DFT results

| crystal | space group | case | expt. | method | remark | result |
|---|---|---|---|---|---|---|
| HfIr2 | Fd-3m | - | - | PET-OMat-S (machine-learned potential) | - | atomic volume 16.9 Å³/atom |
| rhombohedral C₂GeSi₂ | #160 | at 1 gigapascals | - | LDA | - | theoretical VBM–CBM gap 0.00 eV |
| tetragonal Co₃Cu₃Fe₂ | #99 | - | - | SevenNet-0 (machine-learned potential) | - | atomic volume 11.4 Å³/atom |
| orthorhombic AgCuS | #63 | -2.4% (010) biaxial strain | - | GGA-PBE | - | strain energy 5.356 meV/atom; average of the two in-plane principal stresses (tension taken as positive) -1.810 GPa |
| TlGaTe2 | - | sheet, +1.5% uniaxial strain in its plane, at right angles to a shortest lattice vector | - | WC | - | theoretical E_g^dir 0.574 eV |
| tetragonal Ca₂F₈SnSr | #99 | - | - | PBE+D3 | - | conduction-band effective mass 1.24 m0 |
| ε-FeSi | - | -0.5% (111) biaxial strain | - | GGA-PBE | - | atomic volume 10.9 Å³/atom |
| rhombohedral Ge₂NbSb | #160 | with the lattice vectors of VGe₂Sb | - | GGA-PBEsol | - | density of states within about 0.2 eV of the Fermi energy 0.490 states/eV per atom; average Fermi velocity 3.857 10⁵ m/s |
| MgCd2ZnO4 | Pm | - | - | HSE06@PBE | - | theoretical VBM–CBM gap 2.00 eV |
| KInF4 | I-4m2 | - | - | SCAN | - | conduction-band effective mass 0.71 m0 |
| tetragonal ordered AlP₀.₈As₀.₂ | #82 | -1.2% [001] uniaxial strain | - | GGA-PBEsol | - | strain energy 0.755 meV/atom; uniaxial stress (tension positive) -0.929 GPa |
| trigonal O₈RbRe₂V | #164 | - | - | PBE+U | - | atomic volume 19.2 Å³/atom |
| marcasite-type As₂Os | - | - | volume = 16.82 Å³/atom (diffraction) | GGA-PBEsol | - | atomic volume 16.9 Å³/atom |
| rhombohedral Mo₃Nb | #166 | - | - | GGA-PBEsol | without LO-TO splitting | highest optical phonon frequency at Γ 272 cm^-1 |
| trigonal HfSe₆Zr₂ | #164 | - | - | SCAN | doubtful | density of states within about 0.2 eV of the Fermi energy 0.185 states/eV per atom |
| SnSe | - | sheet, +2% biaxial strain in its plane | - | HSE03 | doubtful: the k-points may have missed a band edge, or a crossing of bands | electron affinity (EA) 3.38 eV |
| tetragonal Ba₂CaS₆W | #87 | - | - | GGA-PBEsol | - | atomic volume 24.3 Å³/atom |
| tetragonal PbPdRuZn | #99 | +0.8% (001) biaxial strain | - | GGA-PBE | - | theoretical VBM–CBM gap 0.00 eV |
| orthorhombic Al₄AsP₂Sb | #25 | -2% (010) biaxial strain | - | GGA-PBEsol | - | lattice parameter a 3.944 angstrom; cell length b 8.175 angstrom; unit-cell parameter c 5.568 angstrom; density ρ 3.391 g/cm^3; mean nearest-neighbour distance 2.411 angstrom; shortest Al nearest-neighbour distance 2.373 angstrom |
| monoclinic FeMn₂O₈P₂ | #14 | - | - | PBE+U | - | lattice parameter a 6.241 angstrom; cell length b 4.899 angstrom; unit-cell parameter c 10.72 angstrom; β (conventional cell) 90.40 ° |
| LiMnAs | P4/nmm | +0.5% biaxial strain in the (001) plane | - | rSCAN | - | net magnetization 0.00 μB/atom |
| rhombohedral Hg₂S₆SeZn₅ | #160 | -0.75% (0001) biaxial strain | - | MACE-MPA-0 (machine-learned potential) | - | atomic volume 22.2 Å³/atom |
| NaCl-type LaSb | - | - | a = 6.488 Å (NaCl type) | GGA-PBEsol | - | lattice parameter a 6.449 angstrom; density ρ 6.457 g/cm^3; mean nearest-neighbour distance 3.224 angstrom |
| hexagonal AlNi₆Sn₆ | #191 | - | - | GGA-PBE | - | lattice parameter a 5.375 angstrom; unit-cell parameter c 8.672 angstrom |